Simulation summary

With PET-OMat-S (machine-learned potential), we obtain for FeMnNi3Pd3 [P4mm] an atomic volume of 13.0 Å3/atom.

Calculations on SSe5Sn3 [P31m] with PET-MAD-S 1.6+D3(BJ) (machine-learned potential) yield an atomic volume of 25.5 Å3/atom.

Calculations on MoNb10Sn4W [I-42m] with r2SCAN meta-GGA yield an atomic volume of 18.2 Å3/atom.

Experiment gives CNNaS (Pnma) a volume of 19.36 Å³/atom (diffraction). With r2SCAN meta-GGA, we obtain for CNNaS [Pnma] an atomic volume of 18.8 Å3/atom.

With DFT (PBEsol), we obtain for Cd2Hg5S6Se2Zn [P1] an atomic volume of 25.3 Å3/atom.

With HSE06 hybrid DFT, we obtain for Ir4SSb4Te3 [R3] an atomic volume of 21.1 Å3/atom.

Calculations on Bi2Hf6Hg [P-62m] with r2SCAN meta-GGA yield an atomic volume of 22.6 Å3/atom.

Calculations on KCN (potassium cyanide) [Cc] with PET-OMAD-S (machine-learned potential) yield an atomic volume of 22.5 Å3/atom.

Calculations on PtSe3Ta2Te3 [Cm] with r2SCAN+rVV10 yield an atomic volume of 24.9 Å3/atom.

With DFT (PBEsol), we obtain for GaIn4PSb4 [Cm] an atomic volume of 31.3 Å3/atom.

Calculations on Al4NiRh2 [R-3m] with DFT (PBEsol) yield an atomic volume of 14.1 Å3/atom.

Calculations on AlRu4Ti5 [P4/mmm] with r2SCAN meta-GGA yield an atomic volume of 14.7 Å3/atom.